Calculated properties

Calculations on LaAu2Pb2 in I4/mmm with r²SCAN yield a volumetric mass density of 11.70 g/cc, an average nearest-neighbor distance of 2.985 angstrom, a unit cell dimension a of 4.879 angstrom, a unit-cell parameter c of 11.30 angstrom and a mean distance d_avg of the 5 nearest atoms from the Pb site of 2.820 angstrom.
With PBEsol, we obtain for Ti2PdNi3Al2 in P-4m2, no. 115 (+4.5% shear strain between [001] and [100]) (remark: without LO-TO splitting) a highest-frequency Γ mode without LO–TO splitting of 362 cm⁻¹.
With GLLB-SC, we obtain for SrGeS2 in R-3m, no. 166 an electron band mass of 0.34 mₑ.
With HSE06, we obtain for orthorhombic VIr (+2.4% uniaxial strain along [010]) a V/N of 13.6 A^3/atom. When unstrained VIr (Cmmm) is measured, the volume is 13.67 Å³/atom (diffraction).
With LDA, we obtain for Pt4AlGa3Ge4 in P-43m, no. 215 (+2% uniaxial strain along [001]) a N(E) within ~0.4 eV of EF of 0.314 states/eV per atom.
Calculations on CoIn2 in I4/mcm, no. 140 with r²SCAN (remark: doubtful) yield a V/N of 19.2 A^3/atom. In the lab, CoIn2 (Fddd) shows a volume of 18.46 Å³/atom (diffraction).
With PBEsol, we obtain for Cd6S5Se in Pmm2 a transverse acoustic velocity vT in polycrystalline form of 1.856 km s⁻¹ and a Debye temperature from elastic constants of 212.3 K.
Calculations on SrO in P63/mmc, no. 194 (started as P63/mmc) with N12 yield a V/N of 19.9 A^3/atom. Measurements on SrO (Fm-3m) find a volume of 14.99 Å³/atom (diffraction).
With PBEsol, we obtain for CoNi2Ga in P4/mmm a V/N of 11.0 A^3/atom.
With HSE06, we obtain for AlGa2PBi2 in I-4m2, no. 119 a calculated band gap of 0.00 eV.
Calculations on BaCa2Mg in Fm-3m with HSE06 yield a ν_VRH of 0.255, a longitudinal wave velocity of the polycrystalline aggregate of 3.382 km s⁻¹, a transverse acoustic velocity vT in polycrystalline form of 1.939 km s⁻¹ and a Debye temperature from elastic constants of 187.6 K.
Calculations on Y2CuGa in P4/mmm, no. 123 with HSE06 (remark: doubtful: it includes the strain energy of another functional's geometry) yield an enthalpy of formation of -0.47 eV per atom.
With HSE06+BSE, we obtain for ScGaAl2N4 in Cmmm (+2% biaxial strain in the (100) plane, other dimensions held) a refractive index at 589 nm including excitonic effects of 2.626.
Calculations on Zr3CoPtNiAl3 in P-6 with HSEsol+SOC yield a calculated band gap of 0.00 eV.
With r2SCAN+rVV10, we obtain for rhombohedral V2O3 a V/N of 9.9 A^3/atom. Experiment gives it a volume of 9.88 Å³/atom (diffraction).
With GFN1-xTB (tight binding), we obtain for Al4NP3 in P-4m2 a lowest q = 0 optical phonon frequency ν_opt (minus sign if imaginary) of 98.43 cm⁻¹.